DFT results

At the DFT-PBEsol level, Cs2N3I (P4/mbm) shows a mean electron mass of 0.63 electron masses. According to TPSS, TiO2-II (Pbcn) has a calculated band gap of 2.89 eV. Experimentally, TiO2 (Pbcn) has a band gap of 3.18 eV (powder, nanostructure, valence-loss EELS and UV-VIS diffuse reflectance). At the hybrid DFT (HSE06) level, BaO (P63/mmc) shows a lowest optical phonon at the zone centre (negative if imaginary) of 82.29 cm⁻¹. According to WC, MnCoPtNi (Pmmm) (+0.75% biaxial strain in the (001) plane) has a net moment of 1.45 μB per atom. According to DFT (r2SCAN), MnMo2W (F-43m) (remark: without LO-TO splitting) has a top optical phonon of 255 cm⁻¹. At the PET-OMAD-S (machine-learned potential) level, Ca2RbCl5 (Immm) (under +1.2% shear between [010] and [100]) shows an energy relative to the unstrained cell of 0.094 meV/atom and a shear stress of 0.095 GPa. According to r²SCAN+rVV10, ordered Sn0.5Ge0.25Si0.25O2 (Cmmm) has a mean electron mass of 0.26 electron masses. According to r²SCAN+SOC, Cu4SiP (R-3m) has a volume of 13.6 Å³ per atom. At the DFT-PBEsol level, CaGe4O9 (C2) shows a static permittivity of 14.0. At the DFT (r2SCAN) level, ordered ZrSi0.75Ge0.25Te0.5Se0.5 (Fmm2) shows a volume of 21.2 Å³ per atom. At the hybrid DFT (HSE06) level, ilmenite-type MnGeO3 shows a calculated band gap of 3.63 eV. According to DFT (r2SCAN), VRb2Cl3F (Immm) (uniaxial strain ε = +2.4% along [001]) (remark: not the ground state) has a largest spin moment on one atom of 2.407 μB, an energy relative to the unstrained cell of 1.986 meV/atom and a uniaxial stress, positive in tension of 0.993 GPa. At the SOGGA11 level, BNbO4 (F-43m) shows a lowest optical phonon at the zone centre (negative if imaginary) of 54.61 cm⁻¹, a mean electronic relative permittivity of 2.722, a long-wavelength refractive index (mean over directions) of 1.650 and a birefringence (extraordinary less ordinary index) of 0.000. According to DFT (r2SCAN), SnMgTe2 (P3m1) has a lattice constant a of 4.524 Å, a lattice constant c of 7.751 Å, a density of 4.813 g/cm³ and a mean distance to the nearest neighbour of 2.861 Å. According to DFT (r2SCAN), magnetite (Fe3O4) (Fd-3m) (-3% uniaxial strain along [001]) has a calculated band gap of 0.00 eV. According to hybrid DFT (HSE06), LiSe (P-1) has a volume of 21.0 Å³ per atom.